Simulation summary

Crystal  Symmetry  Case  Theory  Result  experiment
GdSF  P4/nmm  -  HSE06  theoretical E_gap 2.2 eV  band gap 2.53 eV (optical absorption edge)
tetragonal Sc₂SrO₂  #139  -  PBEsol  bulk modulus 44 GPa  -
orthorhombic CuNa₂O₂  #71  -  r2SCAN  magnetization M 0.0 μB per atom  -
tetragonal Zr₂CaBaO₆  #107  -  HSE06  E_f -3.4 eV atom⁻¹  -
LaZnPO  P4/nmm  start: r²SCAN, carriers: electrons  G0W0@r²SCAN, with spin-orbit coupling where it matters, averaged at 300 K, over all directions  average electron effective mass me* from G0W0 0.25 m₀  -
Ti₄AlN₃ MAX phase  -  -  r2SCAN  plasma energy ħω_p (r2SCAN) 1.66 eV; r2SCAN square-wire resistivity ρ (w = 8 nm, T = 300 K) 99.6 μΩ·cm; phonon-limited resistivity at 77 K from the Ziman formula (r2SCAN) 2.60 μΩ·cm; electron transport lifetime τtr at 300 K (Drude model, r2SCAN) 39.3 fs; temperature coefficient of the phonon-limited resistivity at 300 K in r2SCAN 0.464 % per K; ρ_max/ρ_min over crystal directions 1.05  -
tetragonal AlPd₆Li  #123  -  r2SCAN  ρ 9.68 g/cm3; energy relative to competing phases 49 meV per atom; atomisation energy per atom 4.14 eV atom⁻¹; D(EF) 0.96 per eV per atom  -
hexagonal Sn₃Mg₂O₈  #186  (10-10) surface  r2SCAN  surface energy σ 1.5 J m-2  -
LiNiO2  C2/m  -  r2SCAN  ρ 4.89 g/cm3; energy relative to competing phases 18 meV per atom; atomisation energy per atom 4.52 eV atom⁻¹; D(EF) 0.14 per eV per atom  LiNiO2 (R-3m): density 4.78 g/cm³
PbSb2O6  P-31m  -  r2SCAN  atomic volume 15 Å³/atom  volume 14.49 Å³/atom (diffraction)
sulvanite-type copper tantalum telluride  -  -  Boltzmann equation in r²SCAN  wave-like tunneling fraction of the lattice thermal conductivity at 300 K from the Boltzmann transport equation with r2SCAN 0.99 %; κph anisotropy ratio (max/min, 300 K, r2SCAN-BTE) 1.00; worst-direction phonon thermal conductivity kph at 300 K (Boltzmann transport, r2SCAN) 4.37 W/m·K; ⟨Γ/ω⟩ (phonon BTE, r2SCAN, 300 K) 1.27 %; Tr(κL)/3 (r2SCAN, T = 300 K) 4.4 W/m·K  -
orthorhombic Zn₄YCa  #44  -  G0W0@r²SCAN  G0W0 quasiparticle lifetime of electrons 2 eV above the Fermi level 4.6 fs; mean free path for inelastic scattering of 2 eV electrons at the G0W0 level 2.0 nm; mean free path for inelastic scattering of 5 eV electrons at the G0W0 level 0.6 nm; hot-hole lifetime at 2 eV (G0W0) 2.5 fs; hole IMFP at 2 eV (G0W0) 1.8 nm  -
SrMgF4  Cmc21  -  r²SCAN, of the electrons alone, at long wavelengths  refractive index anisotropy (Δn) 0.024; refractive index (RI) 1.452  -
orthorhombic In₃Y₇N₂  #65  -  HSE06  theoretical E_gap 0.0 eV  -
orthorhombic AuLiS  #70  -  r²SCAN+rVV10  E_f -0.8 eV atom⁻¹  -
monoclinic Mg₅SrO₆  #12  -  r2SCAN  atomic volume 11 Å³/atom  -
Pt4Au5  I4/mmm  (301) surface  r2SCAN  workfunction 5.5 eV  -
orthorhombic PtYGe  #62  -  r2SCAN  mean interband contribution to Im ε between 800 and 2500 nm 20.1; ⟨σ_abs⟩/V over the 700–1350 nm band for a small sphere in H₂O 7.9 μm² per μm³; ⟨σ_abs⟩/V over the 400–700 nm band for a small sphere in H₂O 15.9 μm² per μm³  -
orthorhombic AuPd₂Ti₂  #63  -  PBEsol  ρ 10.80 g/cm3; energy relative to competing phases 23 meV per atom; D(EF) 0.79 per eV per atom  -
tetragonal CoFe₈  #139  -  r2SCAN  atomic volume 12 Å³/atom  -
monoclinic Ge₂SiP₃  #12  -  HSE06  theoretical smallest direct band-gap energy Eg,dir 1.55 eV  -
DyMn2Si2  I4/mmm  -  r2SCAN  mean interband contribution to Im ε between 800 and 2500 nm 27.0; ⟨σ_abs⟩/V over the 700–1350 nm band for a small sphere in H₂O 5.3 μm² per μm³; ⟨σ_abs⟩/V over the 400–700 nm band for a small sphere in H₂O 15.2 μm² per μm³  -
hexagonal GaNiMn  -  -  r2SCAN  atomic volume 13 Å³/atom  -
Ga4SnSb2Se  I-42m  -  r2SCAN  λ (r2SCAN, 0.1 holes/atom) 0.66; logarithmic average phonon frequency ω_log at 0.1 holes per atom in r2SCAN 11.1 meV; Tc (anisotropic, r2SCAN, 0.1 holes/atom) 3.4 K; r2SCAN Tc for p-type doping of 0.1 holes per atom 3.4 K  -
orthorhombic Ga₆Li₅  #65  -  r²SCAN, from the optical spectrum  intraband plasma energy ħω_p 5.80 eV  -
rhombohedral Nb₃TiO₆  #148  -  Boltzmann equation in r²SCAN  wave-like tunneling fraction of the lattice thermal conductivity at 300 K from the Boltzmann transport equation with r2SCAN 2.77 %; κph anisotropy ratio (max/min, 300 K, r2SCAN-BTE) 1.19; worst-direction phonon thermal conductivity kph at 300 K (Boltzmann transport, r2SCAN) 10.96 W/m·K; mean relative phonon linewidth at 300 K (r2SCAN) 1.2 %; average κL at 300 K (BTE, r2SCAN) 11.64 W/m·K  -
tetragonal Sr₂GaTaO₆ (strontium gallium tantalate)  #87  -  HSE06  aa component of the lattice thermal conductivity tensor at 300 K (phonon Boltzmann equation, DFT-HSE06) 3.75 W/m·K; κph,b (300 K, HSE06 BTE) 3.75 W/m·K; lattice thermal conductivity along the c axis at 300 K (BTE, HSE06) 4.66 W/m·K; phonon mean free path at which the normalized cumulative κL reaches 0.5 (BTE with HSE06, T = 300 K) 2.9 nm; average isotopically pure lattice thermal conductivity at 300 K (BTE, HSE06) 4.06 W/m·K; four-phonon scattering fraction for heat-carrying phonons at 300 K (BTE, HSE06) 15.0 %  -
rhombohedral Ti₂AsTe₂  #166  -  Eliashberg theory (on r²SCAN's linear response, with PBEsol's spin-orbit correction)  Sommerfeld coefficient γ (r2SCAN, SOC-corrected where applicable) 6.82 mJ/(mol K²); anisotropic Eliashberg Tc (r2SCAN, with any spin-orbit correction) 0.0 K; λep 0.323; r2SCAN superconducting transition temperature from isotropic Eliashberg theory including any spin-orbit correction 0.0 K; r2SCAN λ⟨ω²⟩ with spin-orbit correction where applied 154 meV²; electron-phonon-coupling-weighted log-average phonon energy 18.5 meV  -
trigonal Mg₂CaSb₂  #164  -  a model fitted to full electron-phonon transport (PBEsol, on bands fitted to HSE06's, with spin-orbit coupling)  peak directionally averaged thermoelectric power factor for holes, predicted by a model fit to full matrix elements 6.7 μW/(cm K²)  -
cubic YC (yttrium monocarbide)  #225  (211) surface  r2SCAN  workfunction 3.1 eV  -
MgZnSeS  P3m1  -  r²SCAN+rVV10  magnetization M 0.0 μB per atom  -
tetragonal Nb₉TiBa₄O₁₈  #123  -  Meep, on r²SCAN  wire-grid polarizer extinction ratio at 365 nm 13.1 dB; transmittance of the wire-grid polariser at a wavelength of 365 nm 66 %  -